1. cinnabar-type mercury oxide, mercury-site copper (Cu$_\text{Hg}$), substituted fraction x = 1/12: HSE06+D3 calculated width of the largest electronic gap close to E$_F$ 2.322 eV, calculated HOMO-LUMO energy gap ΔE$_{HL}$ 2.322 eV, cell spin magnetic moment 1 Bohr magnetons, highest spin moment of any atom 0.729 Bohr magnetons [lab value: undoped HgO (montroydite, Pnma): band gap = 1.9 eV]
2. CdZn5Se3Te3 [Cm], Au substituting for Zn (site 3 of 5), 1 in 15: HSE06 calculated width of the largest electronic gap close to E$_F$ 1.702 eV, calculated HOMO-LUMO energy gap ΔE$_{HL}$ 0.000 eV
3. Sn6GeO8 [P63mc], neutral O vacancy (site 1 of 4), 30-atom cell: r2SCANh calculated width of the largest electronic gap close to E$_F$ 1.677 eV, calculated HOMO-LUMO energy gap ΔE$_{HL}$ 1.677 eV
4. magnesium germanium diphosphide (MgGeP$_2$) [I$\bar{4}$2d, no. 122], magnesium-site selenium (Se$_\text{Mg}$), substituted fraction x = 1/8: MN12-L calculated width of the largest electronic gap close to E$_F$ 1.137 eV, calculated HOMO-LUMO energy gap ΔE$_{HL}$ 1.137 eV [lab value: undoped MgGeP2 (sphalerite, F-43m): band gap = 2.0 eV]
5. Nb$_2$Tl$_5$S$_4$Cl$_9$ [Immm, no. 71], thallium-site tin (Sn$_\text{Tl}$) (6-fold site), substituted fraction x = 1/10: r2SCAN+rVV10 calculated width of the largest electronic gap close to E$_F$ 1.452 eV, calculated HOMO-LUMO energy gap ΔE$_{HL}$ 0.000 eV
6. Si2CN4 [Aea2], Pt substituting for Si, 12.5% Pt: B1WC calculated width of the largest electronic gap close to E$_F$ 1.635 eV, calculated HOMO-LUMO energy gap ΔE$_{HL}$ 1.635 eV
7. Cd$_{25}$Fe$_2$S$_{27}$ [I4mm, no. 107], middle pair: r2SCAN+rVV10 (remark: doubtful: the moment doesn't fit the electron count, so bands are partly filled on this k-mesh) calculated width of the largest electronic gap close to E$_F$ 0.460 eV, calculated HOMO-LUMO energy gap ΔE$_{HL}$ 0.000 eV
8. In2Ga2PAs3 [Cmm2], Zn substituting for In, 1 in 8: r2SCAN+rVV10 calculated width of the largest electronic gap close to E$_F$ 0.659 eV, calculated HOMO-LUMO energy gap ΔE$_{HL}$ 0.000 eV
9. MgIn$_2$GeN$_4$ [I$\bar{4}$2m, no. 121], magnesium-site copper (Cu$_\text{Mg}$), substituted fraction x = 1/5: DD-r2SCANH calculated width of the largest electronic gap close to E$_F$ 2.118 eV, calculated HOMO-LUMO energy gap ΔE$_{HL}$ 2.118 eV, cell spin magnetic moment 1 Bohr magnetons, highest spin moment of any atom 0.654 Bohr magnetons
10. Sc$_3$In$_3$Ga$_2$N$_8$ [Pm, no. 6], indium-site aluminum (Al$_\text{In}$) (site 3 of 3), substituted fraction x = 1/6: r2SCAN calculated width of the largest electronic gap close to E$_F$ 1.859 eV, calculated HOMO-LUMO energy gap ΔE$_{HL}$ 1.859 eV
11. lutetium orthosilicate (Lu$_2$SiO$_5$) [P2$_1$/c, no. 14], oxygen-site sulfur (S$_\text{O}$) (site 2 of 5), substituted fraction x = 1/20: HSE06 calculated width of the largest electronic gap close to E$_F$ 5.726 eV, calculated HOMO-LUMO energy gap ΔE$_{HL}$ 5.726 eV [lab value: undoped Lu2SiO5 (C2/c): optical gap = 6.6 eV (8 K)]
12. Ba$_2$SiSe$_5$ [Cm, no. 8]: HISS calculated width of the largest electronic gap close to E$_F$ 2.262 eV, calculated HOMO-LUMO energy gap ΔE$_{HL}$ 2.262 eV
13. CsCuS [Cmcm, no. 63], sulfur-site phosphorus (P$_\text{S}$), substituted fraction x = 1/12: DD-RSH-CAM (remark: doubtful) calculated width of the largest electronic gap close to E$_F$ 2.603 eV
14. ilmenite-type LN [R$\bar{3}$, no. 148], lithium-site boron (B$_\text{Li}$), 12.5% B doping: PBEsol calculated width of the largest electronic gap close to E$_F$ 3.451 eV, calculated HOMO-LUMO energy gap ΔE$_{HL}$ 0.122 eV [lab value: undoped LiNbO3 (ferroelectric, R3c): optical gap = 3.78 eV (direct, optical absorption)]
15. YMg15C16N32 [R-3m]: HSE06 calculated width of the largest electronic gap close to E$_F$ 4.669 eV, calculated HOMO-LUMO energy gap ΔE$_{HL}$ 0.000 eV
16. epsilon-indium(II) selenide, selenium-site cadmium (Cd$_\text{Se}$) (site 1 of 2), substituted fraction x = 1/16: optB88-vdW calculated width of the largest electronic gap close to E$_F$ 0.436 eV, calculated HOMO-LUMO energy gap ΔE$_{HL}$ 0.000 eV [lab value: undoped InSe (P-6m2): band gap = 1.31 eV (4 K, near-band-edge photoluminescence peak)]
17. HfSeH$_2$ [R$\bar{3}$m, no. 166], neutral lithium interstitial (Li$_\text{i}$), 32-site supercell: LDA calculated width of the largest electronic gap close to E$_F$ 0.471 eV, calculated HOMO-LUMO energy gap ΔE$_{HL}$ 0.000 eV
18. RaCuB$_2$O$_5$ [C2, no. 5], copper-site aluminum (Al$_\text{Cu}$), 12.5% Al doping: r2SCAN calculated width of the largest electronic gap close to E$_F$ 1.692 eV, calculated HOMO-LUMO energy gap ΔE$_{HL}$ 0.000 eV
19. K$_2$CoS$_2$ [Ibam, no. 72]: HISS (remark: not the ground state) calculated width of the largest electronic gap close to E$_F$ 3.477 eV, calculated HOMO-LUMO energy gap ΔE$_{HL}$ 3.477 eV, highest spin moment of any atom 2.632 Bohr magnetons
20. CaBi2HfO6 [R3], Sb substituting for Bi (site 2 of 2), 1 in 6: HSE06 calculated width of the largest electronic gap close to E$_F$ 4.250 eV, calculated HOMO-LUMO energy gap ΔE$_{HL}$ 4.250 eV
21. InGa6Sb7 [P1]: HSE06 calculated width of the largest electronic gap close to E$_F$ 0.722 eV, calculated HOMO-LUMO energy gap ΔE$_{HL}$ 0.722 eV
22. cobalt metaborate (CoB$_2$O$_4$) [C2/c, no. 15]: HISS (remark: not the ground state; doubtful) calculated width of the largest electronic gap close to E$_F$ 4.797 eV
23. CsKIn2I4 [P2/m], neutral In vacancy (site 2 of 2), 32-atom cell: LDA calculated width of the largest electronic gap close to E$_F$ 1.897 eV, calculated HOMO-LUMO energy gap ΔE$_{HL}$ 0.000 eV
24. ZrTeHI, sheet: HSEsol calculated width of the largest electronic gap close to E$_F$ 2.305 eV, calculated HOMO-LUMO energy gap ΔE$_{HL}$ 2.305 eV